crystal, space group, functional, result, expt.
SnSi3O8, Cmmm, DFT (r2SCAN), volumetric mass density 5.194 g/cm³; mean nearest-neighbour distance 1.805 Å; unit-cell parameter a 6.021 Å; unit cell dimension b 6.212 Å; unit-cell parameter c 5.657 Å; ⟨d⟩ from the Sn site to its 6 NNs 2.003 Å, -
WC-type ZrS, P-6m2, DFT (r2SCAN), volumetric mass density 5.717 g/cm³; mean nearest-neighbour distance 2.641 Å; unit-cell parameter a 3.457 Å; unit-cell parameter c 3.460 Å; ⟨d⟩ from the S site to its 6 NNs 2.641 Å, "a = 3.446, c = 3.445 Å (powder)"
Ag2LiSb, "P63/mmc, No. 194", DFT (r2SCAN), volumetric mass density 7.041 g/cm³; mean nearest-neighbour distance 2.757 Å; unit-cell parameter a 4.732 Å; unit-cell parameter c 8.377 Å; avg. distance from Ag to its 11 NNs 3.018 Å, -
LuAl, Pm-3m, DFT (r2SCAN), volumetric mass density 7.831 g/cm³; mean nearest-neighbour distance 3.030 Å; unit-cell parameter a 3.499 Å; ⟨d⟩ from the Lu site to its 8 NNs 3.030 Å, -
Pt2RhZn, "Pmm2, No. 25", DFT (r2SCAN), volumetric mass density 16.01 g/cm³; mean nearest-neighbour distance 2.686 Å; unit-cell parameter a 2.762 Å; unit cell dimension b 3.801 Å; unit-cell parameter c 5.518 Å; ⟨d⟩ from the Rh site to its 12 NNs 2.726 Å, -
Sc2HfPd, "P4/mmm, No. 123", DFT (r2SCAN), volumetric mass density 7.625 g/cm³; mean nearest-neighbour distance 2.922 Å; unit-cell parameter a 3.285 Å; unit-cell parameter c 7.562 Å; ⟨d⟩ from the Pd site to its 12 NNs 2.990 Å, -
IrZnCuGa, "F-43m, No. 216", DFT (r2SCAN), volumetric mass density 12.10 g/cm³; mean nearest-neighbour distance 2.592 Å; unit-cell parameter a 5.987 Å; ⟨d⟩ from the Zn site to its 8 NNs 2.592 Å, -
LaTiPd2, "P4/mmm, No. 123", DFT (r2SCAN), volumetric mass density 8.487 g/cm³; mean nearest-neighbour distance 2.822 Å; unit-cell parameter a 3.227 Å; unit-cell parameter c 7.508 Å; ⟨d⟩ from the Ti site to its 8 NNs 2.687 Å, -
NbTaCo, "Imma, No. 74", DFT (r2SCAN), volumetric mass density 11.81 g/cm³; mean nearest-neighbour distance 2.639 Å; unit-cell parameter a 5.115 Å; unit cell dimension b 5.313 Å; unit-cell parameter c 6.889 Å; ⟨d⟩ from the Co site to its 6 NNs 2.534 Å, -
SnGe3O4, "I4mm, No. 107", r2SCAN+rVV10, volumetric mass density 5.703 g/cm³; mean nearest-neighbour distance 2.066 Å; unit-cell parameter a 5.102 Å; unit-cell parameter c 8.964 Å; avg. distance from Sn to its 4 NNs 2.215 Å; avg. distance from Ge to its 4 NNs 2.054 Å, -
TiNb2AlC2, "P63/mmc, No. 194", DFT (r2SCAN), volumetric mass density 6.028 g/cm³; mean nearest-neighbour distance 2.282 Å; unit-cell parameter a 3.097 Å; unit-cell parameter c 18.89 Å; ⟨d⟩ from the Nb site to its 3 NNs 2.157 Å, -
Mg2La4TlGaN2, "I4/mmm, No. 139", DFT (r2SCAN), volumetric mass density 6.432 g/cm³; mean nearest-neighbour distance 2.590 Å; unit-cell parameter a 7.285 Å; unit-cell parameter c 8.818 Å; avg. distance from Tl to its 12 NNs 3.474 Å; avg. distance from Ga to its 12 NNs 3.474 Å, -
AgLaPtAu, "R3m, No. 160", DFT (r2SCAN), volumetric mass density 11.87 g/cm³; mean nearest-neighbour distance 2.850 Å; unit-cell parameter a 4.646 Å; unit-cell parameter c 14.35 Å; ⟨d⟩ from the Ag site to its 6 NNs 2.779 Å, -
BiIn, "P4/mmm, No. 123", DFT (PBEsol), volumetric mass density 9.358 g/cm³; mean nearest-neighbour distance 3.331 Å; unit-cell parameter a 3.331 Å; unit-cell parameter c 5.178 Å; ⟨d⟩ from the Bi site to its 10 NNs 3.433 Å, -
MgHgZn3S5, "R3m, No. 160", DFT (r2SCAN), volumetric mass density 4.514 g/cm³; mean nearest-neighbour distance 2.366 Å; unit-cell parameter a 3.909 Å; unit-cell parameter c 48.48 Å; ⟨d⟩ from the Mg site to its 4 NNs 2.426 Å, -
Rb3InP2, "Ibam, No. 72", DFT (r2SCAN), volumetric mass density 3.457 g/cm³; mean nearest-neighbour distance 3.016 Å; unit-cell parameter a 8.010 Å; unit cell dimension b 14.98 Å; unit-cell parameter c 6.939 Å; average first-shell bond length around the Rb site 3.648 Å, -
Li2BaSrSb2, "P-3m1, No. 164", DFT (r2SCAN), volumetric mass density 4.443 g/cm³; mean nearest-neighbour distance 3.052 Å; unit-cell parameter a 4.867 Å; unit-cell parameter c 8.789 Å; ⟨d⟩ from the Sr site to its 12 NNs 3.453 Å, -
defect chalcopyrite zinc aluminum telluride, -, DFT (PBEsol), volumetric mass density 4.986 g/cm³; mean nearest-neighbour distance 2.638 Å; unit-cell parameter a 5.966 Å; unit-cell parameter c 11.79 Å; ⟨d⟩ from the Zn site to its 4 NNs 2.647 Å, "density 4.95 g/cm³ (defect chalcopyrite (uncertain)), a = 5.904, c = 12.05 Å (defect chalcopyrite, 298 K, structure assignment uncertain)"
lithium indium disulfide (LiInS2), "P-3m1, No. 164", hybrid DFT (HSE06), volumetric mass density 4.112 g/cm³; mean nearest-neighbour distance 2.642 Å; unit-cell parameter a 3.722 Å; unit-cell parameter c 6.257 Å; ⟨d⟩ from the In site to its 6 NNs 2.625 Å, "LiInS2 (Pna21): density 3.52 g/cm³ (single crystal, as-grown, yellowish)"
BaSr3Ga4Si4, "P-6m2, No. 187", DFT (r2SCAN), volumetric mass density 4.443 g/cm³; mean nearest-neighbour distance 2.746 Å; unit-cell parameter a 8.391 Å; unit-cell parameter c 4.851 Å; avg. distance from Sr to its 12 NNs 3.424 Å; avg. distance from Ba to its 12 NNs 3.439 Å, -
Nb4AuC2S, P-6m2, DFT (r2SCAN), volumetric mass density 9.017 g/cm³; mean nearest-neighbour distance 2.327 Å; unit-cell parameter a 3.268 Å; unit-cell parameter c 12.44 Å; ⟨d⟩ from the Nb site to its 3 NNs 2.198 Å, -
Si3Se4, "Pbam, No. 55", DFT (PBEsol), volumetric mass density 4.695 g/cm³; mean nearest-neighbour distance 2.548 Å; unit-cell parameter a 7.525 Å; unit cell dimension b 10.43 Å; unit-cell parameter c 3.608 Å; average first-shell bond length around the Si site 2.691 Å, -
L21 MnRh2Sn, -, DFT (r2SCAN), volumetric mass density 10.31 g/cm³; mean nearest-neighbour distance 2.708 Å; unit-cell parameter a 6.253 Å; ⟨d⟩ from the Sn site to its 8 NNs 2.708 Å, "a = 6.252 Å (L21, 298 K)"
SrAg2PbGe, "Imm2, No. 44", DFT (r2SCAN), volumetric mass density 7.935 g/cm³; mean nearest-neighbour distance 2.822 Å; unit-cell parameter a 4.346 Å; unit cell dimension b 4.602 Å; unit-cell parameter c 12.20 Å; ⟨d⟩ from the Pb site to its 4 NNs 2.857 Å, -